Co2Ni3Pt9 [P2/m, monoclinic] / r²SCAN (remark: the magnetic order is undecided) / largest atomic moment 2.24 μB / magnetisation 0.59 T / size of the spin polarisation at Fermi level 39 % / lead of parallel spins over the best other order 0.0 meV per magnetic atom
Mg2ScSbO6 [R-3, rhombohedral], (2-1-13) face / r²SCAN / surface energy 1.54 J/m2
KPtGa6 [P4/nmm, tetragonal], (103) face / r²SCAN / surface energy 0.79 J/m2
NaSn2As2 [R-3m] / r2SCAN+rVV10 / volume 25.4 Å³/atom; vs lab value: volume 25.55 Å³/atom (diffraction)
PbCuO2 [P4/nmm, tetragonal] / a learned potential, on a structure that the potential relaxed and DFT didn't / volume by a learned potential, on a structure that it relaxed and DFT didn't 14.31 Å³ per atom / formation energy by a learned potential, on a structure that it relaxed and DFT didn't -0.788 eV per atom / energy above rivals by a learned potential, on a structure that it relaxed and DFT didn't 160 meV per atom
Re3Pt9B4 [P-62m] / r²SCAN / volume 13.4 Å³/atom
ScInS3 [P3m1] / r2SCAN+rVV10 / formation energy -1.44 eV/atom
BaBiInWO6 [P2_1/m, monoclinic] / r²SCAN / electronic permittivity by r2SCAN 5.86
Lu2Y2C3 [Cmmm, orthorhombic] / r2SCAN+rVV10 / shear modulus 69 GPa / Young's modulus 170 GPa
La8Mg3AgSi8 [P4/m, tetragonal] / r²SCAN / mean energy of a set of vacancies 1.88 eV
bismoclite (bismuth(III) oxychloride) / a fit to the RPA's screening (on r2SCAN's bands) / inverse range of the screening 1.31 Å⁻¹
SrAu2O4 [I4_1/a, tetragonal] / r²SCAN / calculated band gap 1.95 eV